First-principles data

At the SevenNet-0 (machine-learned potential) level, trigonal Al1 As5 Ga5 P1 (space group #156) shows an incompressibility of 63 GPa.
At the PET-MAD-S 1.6 (machine-learned potential) level, orthorhombic B2 N1 P1 (space group #46) shows an incompressibility of 225 GPa.
According to PBE+D3(BJ), rhombohedral I1 Mg2 P1 (space group #160) has an incompressibility of 29 GPa.
At the PET-OMat-S+D3(BJ) (machine-learned potential) level, 1T-vanadous chloride (space group #164) (remark: not the ground state) shows an incompressibility of 19 GPa. Experimentally, VCl2 (P-3m1) has a bulk modulus of 22.5 GPa.
At the r²SCAN level, cubic CoAl (cobalt monoaluminide) (space group #221) (constrained to the RuAl lattice) shows an incompressibility of 59 GPa. Measurements on unstrained CoAl (Pm-3m) find a bulk modulus of 162 GPa.
According to PBE, B2 ruthenium monoaluminide has an incompressibility of 200 GPa. When it is measured, the bulk modulus is 208 GPa (polycrystal, experimental column of Table 8).
At the r²SCAN level, cubic potassium lanthanum titanium oxide KLaTi2O6 (space group #225) (constrained to the KLaHf2O6 lattice) shows an incompressibility of 91 GPa.
At the MACE-MPA-0 (machine-learned potential) level, InCuO (space group P2/c) (remark: doubtful: it relaxed to a cell whose proportions differ from the given one's by over 8%) shows an incompressibility of 36 GPa.